Simulation summary

trigonal TiCr3Al2C2 (P3m1, trigonal), +3% uniaxial strain along [11-20], other dimensions held by DFT (PBEsol) → mean distance to the nearest neighbour 2.139 Å, shortest distance from C to its first shell of neighbours 1.943 Å, longest distance from C to its first shell of neighbours 2.078 Å
alpha-Al2O3 (R-3c), at 3 GPa by DFT (PBEsol) → volume 8.5 Å³ per atom; vs experiment: Al2O3 (R-3c) at ambient pressure: volume 8.47 Å³/atom (diffraction)
hexagonal Cs3AuTe (P63/mmc, hexagonal), at 1 GPa by HSE06@PBE → calculated band gap 2.48 eV
monoclinic Sr2ZrNbO6 (C2/m, monoclinic) by SevenNet-0 (machine-learned potential) → volume 14.0 Å³ per atom
tetragonal Sr2HfRuO6 (I4/m, tetragonal), -1% biaxial strain in the (100) plane by RPBE → volume 13.4 Å³ per atom
orthorhombic ordered LaNiGa1.5Al0.5 (Amm2, orthorhombic), -1.5% biaxial strain in the (010) plane by r2SCAN+rVV10 → density of states within about 0.2 eV of the Fermi level 0.606 states/eV per atom, energy relative to the unstrained cell 6.077 meV/atom, mean in-plane stress, positive in tension -3.222 GPa
hexagonal BN (P-6m2, hexagonal), +0.75% shear strain between [1-100] and [0001] by GFN1-xTB (tight binding) (remark: doubtful: differences from other cells or methods may come from unequal k-meshes, smearings or other settings) → lowest optical phonon at the zone centre (negative if imaginary) 11.56 cm⁻¹
monoclinic TiSi3O8 (C2/m, monoclinic) by DFT (PBE) → density 4.146 g/cm³, mean distance to the nearest neighbour 1.798 Å, lattice constant a 8.639 Å, lattice constant b 5.554 Å, lattice constant c 4.343 Å, β of the conventional cell 90.83 °
1T-TiSe2 by r2SCAN+rVV10 → density of states within about 0.2 eV of the Fermi level 0.246 states/eV per atom
hexagonal K3As (P63/mmc, hexagonal), on the lattice of K3P by DFT (PBEsol) → bulk modulus 18 GPa
trigonal MnZnSeTe (P3m1, trigonal) by PET-OMat-S (machine-learned potential) (remark: not the ground state) → lowest optical phonon at the zone centre (negative if imaginary) 52.75 cm⁻¹
tetragonal Zr2Co2In (P4/mbm, tetragonal), +3% uniaxial strain along [100] by DFT (PBEsol) → lattice constant c 3.225 Å, density 8.327 g/cm³, mean distance to the nearest neighbour 2.640 Å, shortest distance from Zr to its first shell of neighbours 2.626 Å, longest distance from Zr to its first shell of neighbours 2.713 Å, mean transverse strain -1.036 %; vs experiment: unstrained Zr2Co2In (P4/mbm): a = 7.205, c = 3.316 Å (powder, X-ray diffraction)